Calculated properties

Calculations on tausonite (SrTiO3) with HSEsol yield a V/N of 11.5 Å³ per atom. In the lab, SrTiO3 (Pm-3m) shows a volume of 11.91 Å³/atom (diffraction). With HSE06, we obtain for CdZn3SSe3 [#156] a V/N of 23.7 Å³ per atom. With GGA-PBEsol, we obtain for BaNiRhP2 [#119] a V/N of 18.5 Å³ per atom. With BEEF-vdW, we obtain for Ta2PtPd [#38] a V/N of 16.9 Å³ per atom. With PET-OMAD-S (machine-learned potential), we obtain for Mo2GeSi3 [#123] a V/N of 13.7 Å³ per atom. With BLYP, we obtain for Mg3Zr2TiN6 [C2/m] a V/N of 11.4 Å³ per atom. Calculations on Zr3Te [Pm-3n] with PET-OMAD-S (machine-learned potential) yield a V/N of 21.2 Å³ per atom. With r²SCAN, we obtain for AlSb [P42/mnm] a V/N of 31.0 Å³ per atom. Measurements on AlSb (F-43m) find a volume of 28.86 Å³/atom (diffraction). Calculations on MoRh2 [#194] with HSE06 yield a V/N of 14.3 Å³ per atom. With MS1, we obtain for low-pressure Mg3BN3 ((0001) biaxial strain, ε = -1.5%) a V/N of 12.1 Å³ per atom. Measurements on unstrained Mg3BN3 (P63/mmc) find a volume of 12.46 Å³/atom (diffraction). Calculations on Rb2Li2ThO4 [C2/m] with rMS-RPBEl yield a V/N of 17.0 Å³ per atom. With HSEsol+SOC, we obtain for chalcopyrite ZnGeP2 [#122] ((110) biaxial strain, ε = -1%) a V/N of 19.3 Å³ per atom. Experiment gives unstrained ZnGeP2 (I-42d) a volume of 20.05 Å³/atom (diffraction). Calculations on anatase-type SnO2 [I41/amd] with GGA-PBEsol yield a V/N of 13.8 Å³ per atom. When SnO2 (P42/mnm) is measured, the volume is 11.91 Å³/atom (diffraction). With GGA-PBEsol, we obtain for MgZrO3 [R3c] a V/N of 11.4 Å³ per atom. With SevenNet-l3i5 (machine-learned potential), we obtain for Cs5HBr4 [#12] a V/N of 47.7 Å³ per atom. With vdW-DF3-opt1, we obtain for Cd2Hg2STe3 [#156] a V/N of 32.2 Å³ per atom.